Formula; Symmetry; System; experiment; Method; Volume [Å³ per atom]
NiBe; Pm-3m; -; -; DFT-PBEsol; 8.6
γ''-NbNi3; -; -; volume = 12.14 Å³/atom (diffraction); PET-OMAD-S (machine-learned potential); 11.9
zinc-blende Si0.5Ge0.5; -; (001) in-plane biaxial strain of -0.5%; -; GFN1-xTB (tight binding); 23.0
L12 HfAl3; Pm-3m; -; -; PET-OMAD-S (machine-learned potential); 16.7
tetragonal AgZnPS4; I-4, No. 82; -; AgZnPS4 (Pna21): volume = 20.59 Å³/atom (diffraction); PET-OMat-S+D3(BJ) (machine-learned potential); 21.5
tetragonal CoAl3; P4/mmm, No. 123; -; -; DFT-PBEsol; 13.9
3C-SiC; F-43m, No. 216; (110) in-plane biaxial strain of +3%; unstrained SiC (F-43m): volume = 10.35 Å³/atom (diffraction); SevenNet-l3i5 (machine-learned potential); 11.0
tetragonal GaAl2P3; I-4m2, No. 119; uniaxial [001] strain of +0.8%; -; DFT (LDA); 20.1
antiperovskite MgCNi3; -; (001) in-plane biaxial strain of -3.6%; -; revPBE; 10.8
NaCl-type CsF; -; (001) in-plane biaxial strain of -2%; unstrained CsF (Fm-3m): volume = 27.11 Å³/atom (diffraction); DFT-PBEsol; 25.7
hexagonal HfMoN2; P-6m2, No. 187; -; -; DFT-PBEsol; 10.6
rhombohedral Nb2Mo3; R-3m, No. 166; -; -; BLYP; 17.3
Al; -; uniaxial [001] strain of +2%; unstrained Al (Fm-3m): volume = 16.41 Å³/atom (diffraction); DFT-PBEsol; 16.3
rhombohedral GaBP2; R3m, No. 160; (0001) in-plane biaxial strain of +1%; -; PBE+D3(BJ); 15.9
rhombohedral RbLaO2; R-3m, No. 166; P = 5 GPa; RbLaO2 (R-3m) at ambient pressure: volume = 19.82 Å³/atom (diffraction); PET-OMAD-S (machine-learned potential); 17.9
RhIrAl2; P4/mmm; -; -; DFT (LDA); 13.0
cubic ZrPdSn; F-43m, No. 216; -; volume = 21.05 Å³/atom (diffraction); DFT (LDA); 20.4
Ni2AgSi; Fm-3m; -; -; DFT-PBEsol; 12.2
alpha-LiAlO2; -; P = 4.5 GPa; LiAlO2 (P41212) at ambient pressure: volume = 10.52 Å³/atom (diffraction); DFT-PBE; 8.0
cubic TiWRuAl; F-43m, No. 216; -; -; PET-MAD-S 1.6 (machine-learned potential); 14.8
B4C3; R-3m; -; -; PET-OMat-S+D3(BJ) (machine-learned potential); 6.2
rhombohedral ordered NiGe0.25Si0.75; R3, No. 146; -; -; PET-OMAD-S (machine-learned potential); 11.5
hexagonal CdSe; -; P = 4 GPa; CdSe (P63mc) at ambient pressure: volume = 28.05 Å³/atom (diffraction); bond-order (force field); 26.0
Ga3AlP4; I-42m; -; -; PBEsol+D3(BJ); 20.0
tetragonal Al2Ge; I4/mcm, No. 140; -; -; MACE-MPA-0 (machine-learned potential); 18.5
GeSiC2; R3m; +1% biaxial strain in the (0001) plane; -; GFN1-xTB (tight binding); 12.4
NaSbF6; Fm-3m; -1.5% uniaxial strain along [111]; unstrained NaSbF6 (Fm-3m): volume = 17.13 Å³/atom (diffraction); DFT-PBEsol; 18.3
InN; -; (0001) in-plane biaxial strain of +1.5%; unstrained InN (P63mc): volume = 15.39 Å³/atom (diffraction); revPBE+D3(BJ); 16.0
trigonal AlBN2; P3m1, No. 156; -; -; DFT-PBEsol; 8.2
trigonal Al3PSb2; P3m1, No. 156; -; -; DFT-PBE; 26.8
tetragonal ordered BaSe0.5S0.5; P4/mmm, No. 123; -; -; DFT-PBEsol; 33.6
GaAs; -; -; volume = 22.59 Å³/atom (diffraction); DFT-PBE; 23.7